Calculations on WSeBr4 [#2] with r2SCAN+rVV10 yield a volume of 29.5 Å3/atom.
With DFT-r2SCAN, we obtain for barium yttrium oxide [#227] a volume of 17.6 Å3/atom.
Calculations on Sb7AsO12 [#160] with DFT-r2SCAN yield a volume of 17.9 Å3/atom.
With r2SCAN+rVV10, we obtain for AcICl3 [#2] a volume of 32.1 Å3/atom.
Calculations on dirubidium telluride [#70] with r2SCAN+rVV10 yield a volume of 41.3 Å3/atom.
Measurements on Cu3NbS4 (P-43m) find a volume of 20.80 Å³/atom (294 K, diffraction). With r2SCANh, we obtain for sulvanite copper niobium sulfide [#215] a volume of 20.8 Å3/atom.
Calculations on TiIn2CuO6 [#51] with r2SCAN+U yield a volume of 11.8 Å3/atom.
With PBE+U, we obtain for Ru4Co3CuO12 [#204] a volume of 10.5 Å3/atom.
Calculations on Be2Rb2O3 [#199] with DFT-HSE06 yield a volume of 16.6 Å3/atom.
Calculations on TiCuLu2O6 [#14] with r2SCAN+U yield a volume of 11.1 Å3/atom.
With PBE0, we obtain for RbCsF4 [#141] a volume of 22.4 Å3/atom.
Calculations on Co2RbF6 [#216] with DFT-HSE06 yield a volume of 14.2 Å3/atom.
Calculations on U2RuSi3 [P6/mmm] with DFT-r2SCAN yield a volume of 19.0 Å3/atom.
Calculations on TaRuSb [F-43m] with DFT-PBE yield a volume of 19.7 Å3/atom.
Experimentally, CsAgO (I4/mmm) has a volume of 26.96 Å³/atom (diffraction). With DFT-r2SCAN, we obtain for CsAgO [I4/mmm] a volume of 27.2 Å3/atom.
With DFT-r2SCAN, we obtain for rubidium hexafluoroantimonate [#148] a volume of 16.1 Å3/atom.